VMnAl2 intermetallic (P4/mmm) (+1.5% biaxial strain in the (001) plane) was studied in LDA, where its orbital magnetic moment of the most magnetic element equals 0.041 μ_B, its strain energy equals 2.926 meV/atom and its ⟨σ_∥⟩ (tension positive) equals 2.583 GPa.
MgMnF6 (P312) was studied in PBEsol (remark: doubtful: the differences between the cells may be largely numerical noise or rounding), where its orbital magnetic moment of the most magnetic element equals -0.024 μ_B.
VMnCoPd intermetallic (Pmmm) was studied in r2SCAN (remark: doubtful), where its orbital magnetic moment of the most magnetic element equals 0.013 μ_B, its ν_H equals 0.279, its polycrystalline longitudinal elastic wave velocity v_l equals 5.341 km s⁻¹, its transverse sound velocity v_t of the polycrystalline aggregate equals 2.956 km s⁻¹ and its Θ_D (elastic) equals 412.6 K.
NbMn2Fe intermetallic (P4/mmm) (on the lattice of NbRu2Fe) was studied in r2SCAN (remark: doubtful), where its orbital magnetic moment of the most magnetic element equals 0.048 μ_B.
Within PBEsol, bcc Fe (Im-3m) (-2.4% uniaxial strain along [111]) is found to have an orbital magnetic moment of the most magnetic element of 0.044 μ_B, a strain energy of 7.668 meV/atom and a uniaxial stress (tension positive) of -9.495 GPa.
B2 MnPd (Pm-3m) (-2.4% biaxial strain in the (001) plane) was studied in WC (remark: not the ground state), where its orbital magnetic moment of the most magnetic element equals 0.017 μ_B and its ⟨σ_∥⟩ (tension positive) equals 0.760 GPa.
VPd3 intermetallic (P63/mmc) was studied in rVV10, where its orbital magnetic moment of the most magnetic element equals 0.002 μ_B, its ν_H equals 0.344, its polycrystalline longitudinal elastic wave velocity v_l equals 5.063 km s⁻¹, its transverse sound velocity v_t of the polycrystalline aggregate equals 2.469 km s⁻¹ and its Θ_D (elastic) equals 334.4 K. In experiments on VPd3 (I4/mmm), the longitudinal speed of sound is 5.14 km/s (by ultrasonic measurement, on a polycrystal) and the transverse speed of sound is 2.664 km/s (polycrystal, ultrasonic).
VReFe4 intermetallic (F-43m) (-1% biaxial strain in the (001) plane) was studied in r2SCAN (remark: doubtful), where its orbital magnetic moment of the most magnetic element equals 0.065 μ_B, its strain energy equals 2.899 meV/atom and its ⟨σ_∥⟩ (tension positive) equals -3.410 GPa.
MnCoPtAl intermetallic (F-43m) (+0.5% biaxial strain in the (110) plane) was studied in PBEsol, where its orbital magnetic moment of the most magnetic element equals 0.028 μ_B, its strain energy equals 0.701 meV/atom and its ⟨σ_∥⟩ (tension positive) equals 1.808 GPa.
RhPtNiGa intermetallic (F-43m) was studied in PBEsol, where its orbital magnetic moment of the most magnetic element equals 0.044 μ_B.
Within r2SCAN, Y2Co5As2 (yttrium cobalt arsenide) (P4/mmm) (on the lattice of Y2Co5P2) (remark: doubtful) is found to have an orbital magnetic moment of the most magnetic element of 0.036 μ_B.
Within PBEsol, CoPd2Zn intermetallic (P4mm) is found to have an orbital magnetic moment of the most magnetic element of 0.086 μ_B.
Within WC, Mn2RuGa intermetallic (P4/mmm) (remark: not the ground state) is found to have an orbital magnetic moment of the most magnetic element of 0.034 μ_B.
MnAgCuAl intermetallic (F-43m) (-2% biaxial strain in the (001) plane) was studied in LDA, where its orbital magnetic moment of the most magnetic element equals 0.009 μ_B.
Within LDA, AgMnSe2 (silver manganese selenide) (R3m) (remark: doubtful: it relaxed to a cell whose proportions differ from the given one's by over 8%) is found to have an orbital magnetic moment of the most magnetic element of 0.055 μ_B.
Within r2SCAN, In2MnZnF6 (indium manganese zinc fluoride) (Fm-3m) is found to have an orbital magnetic moment of the most magnetic element of 0.001 μ_B, a ν_H of 0.370, a polycrystalline longitudinal elastic wave velocity v_l of 4.569 km s⁻¹, a transverse sound velocity v_t of the polycrystalline aggregate of 2.075 km s⁻¹ and a Θ_D (elastic) of 285.4 K.
Within r2SCAN, Rh5Co intermetallic (P-3m1) (remark: doubtful) is found to have an orbital magnetic moment of the most magnetic element of 0.104 μ_B.
TiMnCoGa intermetallic (F-43m) (-1.6% biaxial strain in the (001) plane) was studied in PBEsol, where its orbital magnetic moment of the most magnetic element equals 0.043 μ_B, its strain energy equals 5.871 meV/atom and its ⟨σ_∥⟩ (tension positive) equals -4.786 GPa.
RbMnTe2 (rubidium manganese telluride) (I-4m2) was studied in PBEsol, where its orbital magnetic moment of the most magnetic element equals 0.089 μ_B.
Within LDA, VPd5As (vanadium palladium arsenide) (P4/mmm) is found to have an orbital magnetic moment of the most magnetic element of 0.035 μ_B, a ν_H of 0.351, a polycrystalline longitudinal elastic wave velocity v_l of 5.235 km s⁻¹, a transverse sound velocity v_t of the polycrystalline aggregate of 2.506 km s⁻¹ and a Θ_D (elastic) of 342.6 K.
MnCoNbSi2 (manganese cobalt niobium silicide) (I-4m2) (on the lattice of MnCoZrSi2) was studied in r2SCAN (remark: doubtful), where its orbital magnetic moment of the most magnetic element equals 0.029 μ_B.
Y3FeGa5 intermetallic (P-62m) was studied in r2SCAN (remark: doubtful), where its orbital magnetic moment of the most magnetic element equals 0.177 μ_B.
Within LDA, Mn3Si (Fm-3m) (+1% biaxial strain in the (001) plane) is found to have an orbital magnetic moment of the most magnetic element of 0.007 μ_B, a strain energy of -1.104 meV/atom and a ⟨σ_∥⟩ (tension positive) of 1.733 GPa.
V5CuFe4 (P4/mmm) was studied in rVV10, where its orbital magnetic moment of the most magnetic element equals 0.009 μ_B, its ν_H equals 0.356, its polycrystalline longitudinal elastic wave velocity v_l equals 6.304 km s⁻¹, its transverse sound velocity v_t of the polycrystalline aggregate equals 2.978 km s⁻¹ and its Θ_D (elastic) equals 433.2 K.